Computed values

According to PBE, the (010) surface of Al4AsP3 in Cm (film 5.9 angstroms in thickness) has a surface energy γ of 0.89 J/m^2. According to PBE, a N(O) center (site 4 of 4) in Bi2O8TiW in C2 (with 12.5% nitrogen) has a cell spin magnetic moment of 1 μB. At the AM05 level, a (110) surface slab of NiZn (approximately 12 Å thick) (remark: doubtful) shows a mean density of states in a window of roughly ±0.2 eV centred on EF of 0.412 states/eV per atom. According to PBEsol, Hg2MgS2Te3Zn2 in Pm has an average nearest-neighbor distance around Zn (CN = 4) of 2.595 angstrom and an average nearest-neighbor distance around Mg (CN = 4) of 2.683 angstrom. According to PBE, a Li(i)[0] center in Al2AsP in P3m1 (cell size N_atoms = 36) has a maximum host-atom displacement of 0.119 angstrom. According to PBEsol, a Sb(i)[0] center in AsGa2InSb2 in P3m1 (24-atom supercell, referenced to the pure elements) (remark: doubtful) has a defect formation energy of 2.67 eV. At the HSE06@PBE level, MoO6W in Pmn2_1 shows a theoretical Eg of 3.00 eV. According to MACE-MPA-0 (machine-learned potential), AlIn3O6 in Cm has a heat of formation of -1.99 eV atom⁻¹. According to PBE, B4C4CeLa in P4/m has an average volume per atom of 11.2 Å^3/atom. At the PET-MAD-S 1.6 (machine-learned potential) level, C substituting for B in WB4 in Immm (under +1.5% of biaxial strain in the (001) plane, 1 in 32) shows a substitutional energy of 2.06 eV. According to rVV10, Ge2S5Sc2 in P-3m1 has a heat of formation of -1.28 eV atom⁻¹. At the PET-OMAD-S (machine-learned potential) level, a Ga(Si) center (next to 3 Ge, 2 Si and 5 W) in GeSi5W3 in Fmm2 (1 in every 15 substituted) shows a substitutional energy of 0.56 eV. At the PBEsol level, a neutral Sb vacancy (site 2 of 2) in In3AsSb2 in P3m1 (24-atom cell, from the pure elements) shows a defect formation energy of 2.02 eV. At the PBE level, the (10-10) surface of MoN2V in P-3m1 (film 4.8 angstroms in thickness) (remark: doubtful: it includes the strain energy of another functional's geometry) shows a surface energy γ of 2.01 J/m^2. At the PET-OMat-S (machine-learned potential) level, the (010) surface of CN2Nb3 in Immm (film 8.9 angstroms in thickness) shows a surface energy γ of 1.08 J/m^2. At the PBE+D3(BJ) level, Ca3Mg8Sr in P3m1 (remark: doubtful) shows a mean density of states in a window of roughly ±0.4 eV centred on EF of 0.735 states/eV per atom. At the PET-MAD-S 1.6 (machine-learned potential) level, Ge3N8Sn3 in P-6 shows a bulk modulus B of 112 GPa. According to revTPSS, the (010) surface of monoclinic ClKO3 (film 11.2 angstroms in thickness) has an IP of 6.72 eV. According to optB88-vdW, the (010) surface of Pb4S3SnTe2 in I4mm (film 6.2 angstroms in thickness) (remark: doubtful: it includes the strain energy of another functional's geometry) has a surface energy γ of 0.29 J/m^2. At the HSE06@PBE level, the (10-11) surface of Hf2P2S in P-3m1 (film 6.2 angstroms in thickness) shows a theoretical Eg of 0.96 eV. According to LDA, a Cd(Ag) center in Ag2GaLi in Fm-3m (1 in every 16 substituted) (remark: doubtful: it includes the strain energy of another functional's geometry) has a substitutional energy of 0.23 eV. At the PBE0@PBE level, SnS in Pnma shows a theoretical Eg of 1.63 eV. When SnS (Pnma) is measured, the band gap is 1.16 eV (orthorhombic (GeS-type, Pnma), single crystal, 20 K, x-polarised optical absorption). At the HSE06@PBE level, a sheet of CdTeMoO6 in P-421m (1 layer) shows a theoretical smallest direct gap of 4.835 eV. Experimentally, bulk CdTeMoO6 (tetragonal, P-421m) has a band gap of 3.59 eV. At the PBEsol level, the (10-10) surface of VSe in P63/mmc (12.7 Å film) shows a nearest-neighbor distance averaged over all atoms of 2.499 angstrom, a film thickness t from the outermost nuclear positions of 11.53 angstrom and a minimum nearest-neighbour distance of 2.439 angstrom.